Computed values

Compound  Space group  Theory  Volume [Å³ per atom]  experiment
CrB-type SrSi  -  r²SCAN  27.7  volume = 27.64 Å³/atom (diffraction)
AgZnAl  Ama2  r²SCAN  15.7  -
half-Heusler TaPtGa  -  HSE06  18.1  -
barium silver oxide (BaAg₂O₄)  I4₁/a  r²SCAN  15.1  -
calcium chromium selenide (CaCr₂Se₄)  P2/m  r²SCAN  22.9  -
tungsten palladium phosphide (WPdP₈)  P1̄  r²SCAN  17.3  -
LaNi₂B₂C  I4/mmm  PBEsol  11.4  -
LuYCu2Sn2  P3m1  r²SCAN  20.9  -
Pb6MoO6(BO3)2  Cmcm  r2SCAN+rVV10  16.1  -
aluminum zirconium nitride (Al₈Zr₂N₉)  P3m1  r²SCAN  11.4  -
LaBe₂ intermetallic  P6/mmm  r2SCAN+rVV10  19.8  -
CaCd2Sb2  P-3m1  r2SCAN+rVV10  28.4  volume = 28.44 Å³/atom (diffraction)
ScHfTcPt intermetallic  F4̄3m  r²SCAN  17.2  -
sodium beryllium iodide (Na₂BeI₄)  Fddd  r2SCAN+rVV10  35.7  -
sodium beryllium phosphide (NaBeP)  P4/nmm  HSE06  15.7  -
copper zinc tin sulfide (Cu₂ZnSnS₄)  Pmn2₁  r²SCAN  19.8  Cu2ZnSnS4 (I-4): volume = 20.02 Å³/atom (293 K, diffraction)
Ga2BAs2O8(AsO4)  I-4  HSE06  14.6  -
Hf₃C₂As  P6₃/mmc  PBEsol  14.3  -
NaAgIn₅ intermetallic  P4/mmm  PBEsol  24.2  -
beryllium bromide (BeBr₂)  P3m1  rev-vdW-DF2  23.9  BeBr2 (Ibam): volume = 26.77 Å³/atom (diffraction)
GeTe  P63mc  r2SCAN+rVV10  37.3  GeTe (Fm-3m): volume = 27.27 Å³/atom (diffraction)
Rb2S3  Cmc21  r2SCAN+rVV10  29.5  volume = 30.28 Å³/atom (diffraction)
Sc7IrCl12  R-3  r2SCAN+rVV10  23.2  -
ferroelectric CsH₂PO₄  -  r2SCAN+rVV10  14.1  volume = 14.64 Å³/atom (diffraction)